Computed values

| crystal | space group | system | functional | result | expt. |
|---|---|---|---|---|---|
| AlInNSb | R3m, #160 | - | PBEsol | in-plane ρλ product 26.87 10⁻¹⁶ Ω m²; ρλ along the c-axis 56.69 10⁻¹⁶ Ω m² | - |
| MnCuO₂ | P1̄, #2 | at 3 GPa | PBE | maximum spin magnetic moment on a single atom 3.524 Bohr magnetons | MnCuO2 (triclinic, magnetically ordered, P-1) at ambient pressure: ordered moment 3.05 μB (powder, for Mn, earlier neutron diffraction) |
| GeSiN₂O | Cm, #8 | -0.75% biaxial strain in the (100) plane | PBEsol | me* 0.41 mₑ | - |
| InGaZnO4 | R3m | - | PET-MAD-S 1.6 (machine-learned potential) | mean atomic volume 11.6 Å3/atom | - |
| ordered PbS₀.₉Se₀.₁ | C2/m, #12 | +1.5% uniaxial strain along [001] | PET-OMAD-S (machine-learned potential) | strain energy per atom 0.773 meV per atom; longitudinal stress in uniaxial tension (+) or compression (−) 0.640 GPa | - |
| Pb2ZrNbO6 | Pmm2 | - | MACE-MPA-0 (machine-learned potential) | mean atomic volume 14.8 Å3/atom | - |
| copper dialuminide (CuAl₂) | I4/mmm, #139 | - | PBEsol | bulk modulus K 104 GPa | CuAl2 (I4/mcm): bulk modulus 113.4 GPa (4.2 K, ultrasonic pulse-echo) |
| Al₂CuCo | P4/mmm, #123 | - | LDA | electronic density of states near the Fermi level (within about 0.2 eV) 0.472 states/eV per atom; mean Fermi velocity ⟨vF⟩ 4.622 10⁵ m/s; maximum spin magnetic moment on a single atom 0.000 Bohr magnetons | - |